Calculated properties

| Crystal | Space group | Case | Theory | Remark | Volume [Å³ per atom] | experiment |
|---|---|---|---|---|---|---|
| palladium monotelluride (PdTe) | #63 | - | HSE06 | - | 23.1 | PdTe (P63/mmc): volume = 21.17 Å³/atom (diffraction) |
| Sc6Bi2PS3 | C2/m | - | LDA | - | 19.5 | - |
| HfAu2Al | Fm-3m | - | SCAN | - | 17.2 | - |
| LaPd2B2C | #139 | - | r2SCAN+SOC | - | 13.4 | - |
| WRu2Ga | #123 | - | vdW-DF3-opt1 | - | 14.0 | - |
| Ag4SiGeSe5S | #8 | - | SevenNet-l3i5 (machine-learned potential) | - | 25.5 | - |
| cubic Rb2SiF6 | Fm-3m | - | HSE06 | - | 17.2 | - |
| chalcopyrite ZnGeSb2 | - | - | HSE06 | - | 28.7 | - |
| MgZrZn | #129 | - | HSEsol | - | 19.3 | - |
| Cd2STe | I-42d | - | HSE06 | - | 30.0 | - |
| VWIrNi | #47 | - | PET-OMat-S (machine-learned potential) | - | 13.6 | - |
| Mg3ZnO4 | #123 | -3% uniaxial strain along [100] | LDA | - | 9.0 | - |
| Sn5GeSi2C2 | #8 | - | PET-MAD-S 1.6 (machine-learned potential) | - | 22.3 | - |
| B2 ruthenium aluminide | - | - | LDA | - | 12.9 | volume = 13.39 Å³/atom (diffraction) |
| In5Al2P4As3 | #160 | - | r²SCAN | - | 25.3 | - |
| Ca3Hf2ZrBi6 | #12 | - | r²SCAN | - | 29.9 | - |
| BeHgZn2Te4 | #82 | - | HSE06 | - | 28.5 | - |
| Hg3STe2 | Cmc21 | - | r²SCAN | - | 32.1 | - |
| Ti2Pt2Ni2InAl | #115 | at 9 GPa | optB88-vdW | - | 14.3 | - |
| Cu2GeTe3 | Imm2 | +2% biaxial strain in the (010) plane | r2SCAN+SOC | - | 27.6 | - |
| Ag2PtCuAl2 | #5 | - | r2SCAN+rVV10 | doubtful: the cells may differ in a second way, such as a distortion that only some of them made, so their differences needn't come from the stated change | 15.2 | - |
| Ba2H3I | #164 | - | r²SCAN | - | 23.8 | - |
| InAl2NP2 | #44 | +1.5% biaxial strain in the (001) plane | r²SCAN | - | 18.5 | - |
| Sc6AlGaSi4 | #12 | -1.6% biaxial strain in the (001) plane | r²SCAN | - | 18.2 | - |
| Y2Se3 | P-3m1 | - | LDA | - | 25.0 | - |
| Te2As2Se | #12 | - | SCAN+rVV10 | - | 26.5 | - |
| InGaO3 | #36 | -1.5% uniaxial strain along [100] | r2SCAN+D3(BJ) | - | 12.3 | unstrained InGaO3 (P63/mmc): volume = 11.42 Å³/atom (diffraction) |
| SrPtGe3 | Fmm2 | - | PBEsol | - | 20.2 | - |
| BeCu2SnTe4 | I-42m | - | optB86b-vdW | - | 27.1 | - |
| ZrRu3O8 | Immm | - | GFN1-xTB (tight binding) | - | 10.8 | - |
| CsKSb2STe2Se | #1 | - | PBEsol | - | 37.6 | - |
| TaFePtPd | I-4m2 | -2% biaxial strain in the (001) plane | PET-OMat-S (machine-learned potential) | - | 14.6 | - |